Computed values

double perovskite barium manganese tungstate
functional: r2SCAN
largest atomic moment: 4.18 μB
magnetisation: 0.00 T
lead of parallel spins over the best other order: -16 meV per magnetic atom
observed: ordered moment = 4.5 μB (cubic double perovskite, for Mn, 2 K, neutron powder diffraction)

SrNi3O6 (space group C2/m)
functional: r2SCAN
remark: the magnetic order is undecided
largest atomic moment: 0.79 μB
magnetisation: 0.19 T
lead of parallel spins over the best other order: 0.0 meV per magnetic atom